Calculated properties

crystal	symmetry	method	remark	result	measured
Ca3Mo2Si3O12	Ia-3d	r2SCAN+U	-	largest atomic moment 1.77 μB; magnetisation 0.00 T; lead of parallel spins over the best other order -4 meV per magnetic atom	-
Au2Ir2Ti3	I4/mmm	r2SCAN meta-GGA	the magnetic order is undecided	largest atomic moment 0.59 μB; magnetisation 0.15 T; size of the spin polarisation at Fermi level 14 %; lead of parallel spins over the best other order 4 meV per magnetic atom	-
Al3CuTi2	R-3m	r2SCAN meta-GGA	-	largest atomic moment 0.73 μB; magnetisation 0.23 T; size of the spin polarisation at Fermi level 41 %; lead of parallel spins over the best other order 13 meV per magnetic atom	-
MnSi2 (manganese disilicide)	Fddd	r2SCAN meta-GGA	-	largest atomic moment 1.55 μB; magnetisation 0.00 T; size of the spin polarisation at Fermi level 0.00 %; lead of parallel spins over the best other order -12.3 meV per magnetic atom	-
AuCu8Ba7Si16O48	P1	HSE06 hybrid DFT	the magnetic order is undecided	largest atomic moment 0.74 μB; magnetisation 0.01 T	-
Al2Ni3GeSe4	P6_3/mmc	r2SCAN+rVV10	-	largest atomic moment 0.62 μB; magnetisation 0.00 T; size of the spin polarisation at Fermi level 0.00 %; lead of parallel spins over the best other order -28 meV per magnetic atom	-
AlWFe2	Fm-3m	GGA-PBEsol	-	largest atomic moment 0.90 μB; magnetisation 0.00 T; size of the spin polarisation at Fermi level 0.00 %; lead of parallel spins over the best other order -25 meV per magnetic atom	-
Sn2Ru6Mn3Sb	P-3m1	r2SCAN meta-GGA	-	largest atomic moment 3.72 μB; magnetisation 0.00 T; size of the spin polarisation at Fermi level 0.00 %; lead of parallel spins over the best other order -99 meV per magnetic atom	-
MnSr2GeO6	Fm-3m	r2SCAN+rVV10	-	largest atomic moment 2.43 μB; magnetisation 0.00 T; lead of parallel spins over the best other order -18.6 meV per magnetic atom	-
quaternary Heusler SnRhCoMn	-	r2SCAN meta-GGA	-	largest atomic moment 3.72 μB; magnetisation 1.04 T; size of the spin polarisation at Fermi level 43 %; lead of parallel spins over the best other order 145 meV per magnetic atom	saturation moment per atom = 1.208 μB (5 K, SQUID magnetometry)
Zr8C3Se6	P21/m	r2SCAN meta-GGA	-	largest atomic moment 0.44 μB; magnetisation 0.00 T; size of the spin polarisation at Fermi level 0.00 %; lead of parallel spins over the best other order -11 meV per magnetic atom	-
Ru4HgTl3O14	R-3m	r2SCAN meta-GGA	the magnetic order is undecided	largest atomic moment 1.20 μB; magnetisation 0.19 T; size of the spin polarisation at Fermi level 39 %; lead of parallel spins over the best other order -39 meV per magnetic atom	-
MnIn31As31Te	R3m	r2SCAN+rVV10	-	largest atomic moment 4.17 μB; magnetisation 0.00 T; lead of parallel spins over the best other order -2 meV per magnetic atom	-
Mo17MnS36	Amm2	HSE06+D3	the magnetic order is undecided	largest atomic moment 2.54 μB; magnetisation 0.01 T	-
TcBa2O5	Pnma	r2SCAN meta-GGA	-	largest atomic moment 0.43 μB; magnetisation 0.00 T	-
CsPt3O6	Cmcm	r2SCAN meta-GGA	-	largest atomic moment 0.45 μB; magnetisation 0.00 T; lead of parallel spins over the best other order -4 meV per magnetic atom	-